Calculated properties

| Compound | Symmetry | System | Functional | Remark | Maximum zone-center phonon frequency (no LO-TO splitting) [cm⁻¹] | lab value |
|---|---|---|---|---|---|---|
| Ag2Nb4O11 | C2/m | - | SevenNet-0+D3(BJ) (machine-learned potential) | without LO-TO splitting | 937 | - |
| Ga3AlAs4 | Amm2 | - | DFT-r2SCAN | without LO-TO splitting | 368 | - |
| Ta2AsP | P-6m2 | +1% uniaxial strain along [11-20] | SevenNet-0 (machine-learned potential) | without LO-TO splitting | 300 | - |
| rhombohedral SnPbSi6 | R3m | - | PET-OMat-S (machine-learned potential) | without LO-TO splitting | 436 | - |
| orthorhombic ordered Mg0.5Zn0.5O | Pmn21 | +1% biaxial strain in the (001) plane | DFT-PBEsol | without LO-TO splitting | 577 | - |
| NiAuCuAl | F-43m | - | PET-OMat-S (machine-learned potential) | without LO-TO splitting | 259 | - |
| tetragonal Ti2HfCN2 | I4/mmm | - | PET-OMat-S (machine-learned potential) | without LO-TO splitting | 633 | - |
| tetragonal TaNb2PO10 | P-4 | - | PET-OMat-S+D3(BJ) (machine-learned potential) | without LO-TO splitting | 1016 | - |
| monoclinic Mg3Al4 | C2/m | - | EAM (force field) | doubtful: it relaxed to a cell whose proportions differ from the given one's by over 8%; without LO-TO splitting | 314 | - |
| orthorhombic ordered AgScTe0.5Se1.5 | Fmm2 | - | MACE-MPA-0 (machine-learned potential) | without LO-TO splitting | 232 | - |
| cubic Ag2SeBr6 | Fm-3m | - | DFT-r2SCAN | without LO-TO splitting | 227 | - |
| tetragonal ordered Ba0.5Sr0.5TiO3 | P4mm | +2.4% uniaxial strain along [100] | r²SCAN+D3(BJ) | without LO-TO splitting | 776 | - |
| tetragonal Ga2NP | P-4m2 | -1.2% uniaxial strain along [100] | PET-MAD-S 1.6 (machine-learned potential) | without LO-TO splitting | 519 | - |
| cubic SrCd3F8 | Pm-3m | - | DFT-PBEsol | without LO-TO splitting | 389 | - |
| hexagonal Gd2Au2GaAs | P-6m2 | - | SevenNet-0 (machine-learned potential) | without LO-TO splitting | 177 | - |
| hexagonal FeAs | P63/mmc | - | DFT-PBEsol | not the ground state; without LO-TO splitting | 299 | - |
| tetragonal Rb2CaH4 | I4/mmm | -3% biaxial strain in the (110) plane, other dimensions held | DFT-PBEsol | without LO-TO splitting | 1252 | - |
| tetragonal Cs2AgScCl6 | P4/mmm | - | SevenNet-0 (machine-learned potential) | without LO-TO splitting | 310 | - |
| W3CrO12 | P4 | - | PET-OMat-S (machine-learned potential) | without LO-TO splitting | 1002 | - |
| In4AsN3 | P-43m | - | PET-MAD-S 1.6 (machine-learned potential) | without LO-TO splitting | 476 | - |
| cubic Na2S | - | -0.8% biaxial strain in the (001) plane | DFT-PBE | without LO-TO splitting | 204 | - |
| monoclinic ordered Si0.5Ge0.5 | P21/m | - | Tersoff (force field) | without LO-TO splitting | 516 | Si0.5Ge0.5 (diamond-type random alloy, Fd-3m): highest zone-centre phonon 490 cm⁻¹ (film, 300 K, Raman scattering) |
| hexagonal Sr | P63/mmc | - | DFT-PBE | without LO-TO splitting | 91 | - |
| rhombohedral MgSnN2 | R3m | - | AM05 | without LO-TO splitting | 654 | - |